Simulation summary

tetragonal CuSi2Zr [P4/nmm] by DFT-PBE => V/N 15.6 Å³/atom
orthorhombic FeNi3 [Pmmn] by SevenNet-l3i5 (machine-learned potential) => total-energy difference E − E_Pm-3m -5.64 meV atom⁻¹
trigonal C4Ge2Nb3Si3 [P3m1], at 20 GPa by RPBE => density of states within about 0.4 eV of the Fermi energy 0.396 states/eV per atom
orthorhombic BaHfO6PbZr [Pmmm], +1% strain applied along the [010] axis by DFT-PBEsol => E_strain 0.976 meV atom⁻¹, uniaxial normal stress (compression negative) 2.199 GPa
tetragonal Ir3Ni2Si10 [I4/mmm] by DFT-PBE => V/N 14.7 Å³/atom
NiAs-type CuSn [P6_3/mmc] by DFT-r2SCAN (remark: without LO-TO splitting) => maximum zone-center phonon frequency (no LO-TO splitting) 231 cm-1
KEuPd5Cu5 [Cmm2] by RPBE+U => calculated energy gap 0.00 eV
cubic Br3CsPb [Pm-3m], +4.5% [110]/[001] shear strain by GLLB-SC (remark: doubtful: the result may have an error that comes from the set-up or the analysis) => electron effective mass m* 0.26 m_e
orthorhombic Mo2Si8TaW [Cmm2], at 3 GPa by r²SCAN+rVV10 => V/N 13.4 Å³/atom
monoclinic MgO3Zn2 [Cm], Cm atomic arrangement with 50% mixed pairs by DFT-PBEsol => V/N 11.9 Å³/atom
trigonal Se8Ta3V [P3m1] by PBE+D3(BJ) => density of states within about 0.4 eV of the Fermi energy 0.612 states/eV per atom, spin polarization near E_F -8.37 %, maximum spin magnetic moment on a single atom 0.914 Bohr magnetons
tetragonal Al2NiRu [P4/mmm] by RPBE => bulk modulus 168 GPa
orthorhombic I6PbTl4 [Pbam] by LAK (remark: doubtful: it includes the strain energy of another functional's geometry) => heat of formation -0.94 eV atom⁻¹
orthorhombic Fe4Ni3 [Immm], -1.2% isotropic strain within the (001) plane by DFT-PBEsol => V/N 10.7 Å³/atom
Te2Zr, sheet by revPBE => density of states within about 0.2 eV of the Fermi energy 0.274 states/eV per atom
hexagonal AuGaS2 [P-6m2], same cell size and shape as AuGaSe2 by PBE+D3(BJ) => calculated energy gap 0.00 eV
tetragonal Ga2Li2Sr [I4/mmm] by SCAN => density of states within about 0.2 eV of the Fermi energy 0.295 states/eV per atom
orthorhombic Fe3Mn2Pd7 [Fmmm] by DFT-PBEsol (remark: not the ground state) => V/N 13.8 Å³/atom
LiNaClBr [R3m] by GW (G0W0@PBE) => calculated E_g^dir 6.998 eV
CsLaO2 [P4mm] by DFT-PBE (remark: doubtful: it relaxed to a cell whose proportions differ from the given one's by over 8%) => V/N 25.2 Å³/atom
orthorhombic Ge2HfO8W [Cmm2] by DFT-PBEsol => V/N 10.8 Å³/atom
monoclinic HfO8Ti3 [C2/m], +2.25% [100]/[010] shear strain by B3LYP => calculated energy gap 3.70 eV
AlN, at 2.5 GPa by DFT-HSE06 => calculated energy gap 5.67 eV; vs experiment: AlN (P63mc) at ambient pressure: band gap 6.23 eV (300 K)
orthorhombic HfO6Sr2Ti [Pmm2] by DFT-PBE => V/N 13.5 Å³/atom
MgZn3O4 [Cm], +1.2% biaxial strain in the (100) plane by DFT-PBEsol => V/N 11.9 Å³/atom
orthorhombic HfO4Sn [Cmmm], +1.5% [010]/[001] shear strain by HSE06@PBE => calculated E_g^dir 4.178 eV
trigonal Co2CuNi2Pd [P3m1], +2% strain applied along the [0001] axis by DFT-PBE => unit-cell parameter a 2.566 angstrom, cell length c 25.47 angstrom, mass density 9.262 g/cm3, average distance from each atom to its closest neighbor 2.503 angstrom, minimum distance from Cu to its nearest neighbors 2.566 angstrom, distance from copper to the furthest atom in its first coordination sphere 2.598 angstrom
AuCoPO4 [Cmcm] by PBE+U => V/N 11.8 Å³/atom
rhombohedral AuI2Li [R3m] by DFT-PBEsol => bulk modulus 25 GPa
hydrophilite (CaCl2), -1% isotropic strain within the (100) plane by MACE-MPA-0 (machine-learned potential) => V/N 29.1 Å³/atom; vs experiment: unstrained CaCl2 (Pnnm): volume 28.09 Å³/atom (diffraction)
Ni2AuSn [Pm-3m] by DFT-r2SCAN => heat of formation -0.01 eV atom⁻¹
tetragonal AlO4Ta [P-42_1m] by CHGNet 0.3.0 (machine-learned potential) => V/N 11.0 Å³/atom; vs experiment: AlO4Ta (C2/m): volume 11.73 Å³/atom (diffraction)